compound & space group & case & method & remark & result & measured \\
\hline
Ca$_4$Hf$_3$O$_{10}$ (calcium hafnium oxide) & I4/mmm & - & LAK & doubtful: it includes the strain energy of another functional's geometry & ΔE$_f$ -3.6 eV atom⁻¹ & - \\
Sr$_2$NiPtO$_6$ (strontium nickel platinum oxide) & P$\bar{3}$m1 & - & mBEEF & - & average electron effective mass 1.42 m₀ & - \\
Nb2Sn3S10 & C2/m & - & rVV10 & - & average electron effective mass 0.62 m₀ & - \\
LiYbCu$_2$P$_2$ (lithium ytterbium copper phosphide) & P$\bar{3}$m1 & - & PET-OMat-S (machine-learned potential) & - & ΔE$_f$ -0.8 eV atom⁻¹ & - \\
Zr3GeP & Cmcm & - & DFT-PBEsol & - & volume per atom 19 Å3/atom & - \\
Au$_3$PTe$_2$S$_2$ & Pc & - & vdW-DF2 & - & calculated band-gap energy 0.5 eV & - \\
Na2NiO2 & Immm & -0.5% biaxial strain in the (100) plane & MACE-MPA-0 (machine-learned potential) & - & volume per atom 13 Å3/atom & unstrained Na2NiO2 (Cmc21): volume 11.84 Å³/atom (diffraction) \\
AlSn$_2$TaO$_6$ (aluminum tin tantalum oxide) & Fm$\bar{3}$m & - & DFT-PBEsol & - & hole effective mass (harmonic mean over directions) 0.352 m₀; median energy of optical transitions 5.192 eV & - \\